Computed values

According to PET-OMat-S (machine-learned potential), ordered Ta0.5Nb0.5Co2 (space group No. 216) (uniaxially strained by -1% along [001]) has a strain energy per atom of 1.027 meV per atom and a tension-positive uniaxial stress of -2.581 GPa.
According to Stillinger-Weber (force field), HgZnS2 (space group P63mc) has a lowest optical phonon frequency at Γ (imaginary shown as negative) of 39.07 1/cm.
At the HSEsol level, an ultrathin sheet of Sc2Se2Te shows an ionization potential (IP) of 6.1 eV.
At the PET-OMat-S (machine-learned potential) level, Ga3YN4 (space group No. 215) shows a volume of 13 Å^3/atom.
According to rVV10, siderite (FeCO3) (space group R-3c) (spins ferromagnetic) has a calculated bandgap energy of 0.0 eV.
At the PBEsol level, ordered ZnS0.75Se0.25 (space group No. 156) (at a pressure of 3 GPa) shows a cell length a of 3.787 angstrom, a lattice parameter c of 12.42 angstrom, a volumetric mass density of 4.700 g cm⁻³, an average nearest-neighbor distance of 2.306 angstrom, a shortest S–neighbor distance in the first coordination shell of 2.287 angstrom and a maximum distance from S to its first-shell neighbors of 2.309 angstrom.
At the PBE level, KLaSn2O6 (space group Amm2) (+2% biaxial strain in the (010) plane, other dimensions held) shows a conduction-band effective mass of 0.17 m_e.
According to TASK, CaHgPbSe3 (space group No. 174) has a conduction-band effective mass of 0.64 m_e.
According to PBEsol, Ga3AlAs3Sb (space group No. 156) (+2.4% (10-10) biaxial strain, out-of-plane dimension fixed) has a strain energy per atom of 11.96 meV per atom and a mean in-plane normal stress in the tension-positive convention of 3.276 GPa.
According to PBE, LiRhCuBi (space group No. 216) has a density of states N(E) averaged over approximately E_F ± 0.2 eV of 0.644 states/eV per atom and an average Fermi velocity of 4.662 10⁵ m/s.
At the PBEsol level, ordered KAl1.5Ga1.5 (space group No. 160) (cell parameters taken from K2In3Ga3) shows an average nearest-neighbor distance of 2.855 angstrom and a ⟨d_NN⟩ (Al site, 14-fold coordination) of 3.415 angstrom.
At the PBE level, CuInI4 (space group No. 166) shows a density of states N(E) averaged over approximately E_F ± 0.2 eV of 0.887 states/eV per atom.
At the rev-vdW-DF2 level, WVS2Se2 (space group No. 156) shows a cell length a of 3.238 angstrom, a lattice parameter c of 12.46 angstrom, a volumetric mass density of 6.706 g cm⁻³, an average nearest-neighbor distance of 2.428 angstrom, a shortest W–neighbor distance in the first coordination shell of 2.421 angstrom and a maximum distance from W to its first-shell neighbors of 2.542 angstrom.
According to PBEsol, chromium orthoniobate (CrNbO4) (space group No. 31) has a VRH shear modulus G of 56.00 GPa, a Hill-averaged Young's modulus of 139.1 GPa and a largest on-site spin moment of 2.176 Bohr magnetons. As measured, CrNbO4 (alloy, P42/mnm) has a shear modulus of 100 GPa and a Young's modulus of 253 GPa.
According to PBE0@PBE, a sheet of Sn2SSe (on the lattice of Ge2SSe) has a calculated bandgap energy of 2.2 eV.
According to PBE, WMoO6 (space group P4mm) has a ΔE_f of -2.1 eV atom⁻¹.
At the MACE-MPA-0 (machine-learned potential) level, ordered Ta0.5Nb0.5Al3 (space group No. 65) (-1.5% biaxial strain parallel to (010)) shows a volume of 15 Å^3/atom.
At the PBEsol level, Fe3CoPdNi (space group No. 8) shows a cell length a of 7.982 angstrom, a cell length b of 3.606 angstrom, a lattice parameter c of 5.086 angstrom, a volumetric mass density of 9.319 g cm⁻³, an average nearest-neighbor distance of 2.478 angstrom and a β angle of the conventional unit cell of 107.6 °.
At the PBE+U level, Sr3RuFeO6 (space group No. 167) shows a volume of 14 Å^3/atom.
According to PBE, Ti4AlN3 (space group No. 194) (uniaxially strained by +2.4% along [11-20]) has a volume of 12 Å^3/atom. Experimentally, unstrained Ti4AlN3 (P63/mmc) has a volume of 11.33 Å³/atom (diffraction).
According to PBE, Cu2NF (space group P-4m2) (+3% biaxial strain in the (001) plane) has a lattice strain perpendicular to the (001) planes of -2.044 %.
According to PBE+D3, wurtzite ZnO (space group P63mc) (-1.5% uniaxial strain along [11-20]) has a strain energy per atom of 0.781 meV per atom and a tension-positive uniaxial stress of -1.584 GPa.
At the PBEsol level, Y3Sc4GaN8 (space group No. 47) (uniaxially strained by +2% along [100]) shows a strain energy per atom of 4.778 meV per atom and a tension-positive uniaxial stress of 6.152 GPa.
According to r2SCAN, yttrium orthoscandate (YScO3) (space group No. 74) has a volumetric mass density of 4.798 g cm⁻³, an average nearest-neighbor distance of 2.114 angstrom, a cell length a of 5.618 angstrom, a cell length b of 8.121 angstrom, a lattice parameter c of 5.517 angstrom and a d_min(Sc–any atom) of 2.068 angstrom. Experimentally, YScO3 (perovskite, Pnma) has a density of 4.931 g/cm³ (from unit-cell volume).